Simulation summary

Q: What does PBEsol give for MgZnO2 (space group Pmmn)?
A: The calculated energy band gap is 2.32 eV.
As measured, MgZnO2 (alloy, P63mc) has a band gap of 4.5 eV (film).

Q: What does PET-OMat-S (machine-learned potential) give for hexagonal NbCu₃ (space group P6₃/mmc) (remark: without LO-TO splitting)?
A: The highest phonon wavenumber at q = 0 (without LO–TO splitting) is 239 cm-1.

Q: What does r2SCAN give for tetragonal Rb₄TlF₅ (space group I4)?
A: The calculated energy band gap is 5.01 eV.

Q: What does r2SCAN give for monoclinic W₃VN₄ (space group Pm)?
A: The volume is 11.5 Å^3/atom.

Q: What does PBEsol give for CdHgO2 (space group I-42d)?
A: The volume is 16.8 Å^3/atom.
In the lab, CdHgO2 (C2/m) shows a volume of 15.04 Å³/atom (diffraction).

Q: What does PBEsol give for CdZn3S4 (space group Amm2)?
A: The calculated minimum direct band gap is 1.603 eV.
In the lab, Cd0.25Zn0.75S (alloy, P63mc) shows a band gap of 3.2 eV (film, optical absorption).

Task: estimate the MACE-MPA-0 (machine-learned potential) result for orthorhombic Zr₂Fe (space group Cmcm).
Answer: minimum optical phonon frequency ω_min at the Γ point (imaginary modes negative) 65.68 cm-1

Q: What does r2SCAN give for hexagonal ZrTe (space group P-6m2) (+1.5% uniaxial strain along [11-20])?
A: The mean ε_trans is -0.437 %.

Q: What does PBEsol give for tetragonal InP (space group P4₂/mnm) (remark: doubtful)?
A: The mean high-frequency relative permittivity is 10.43 and the long-wavelength refractive index n∞ averaged over polarisation directions is 3.230.
Experiment gives InP (F-43m) a refractive index of 3.1 (298 K). Experiment gives InP (cubic, F-43m) an electronic permittivity of 9.6.

Task: estimate the PBEsol result for Na3BiSb2Te6 (space group C2/m) (remark: doubtful: it relaxed to a cell whose proportions differ from the given one's by over 8%).
Answer: K0 31 GPa

Q: What does PET-OMat-S (machine-learned potential) give for tetragonal RbNaLi₂S₂ (space group P4mm)?
A: The formation energy per atom is -1.19 eV per atom.

Q: What does HSE06 give for tetragonal Ru₂CoAl₃ (space group P4/mmm)?
A: The minimum optical phonon frequency ω_min at the Γ point (imaginary modes negative) is 129.7 cm-1.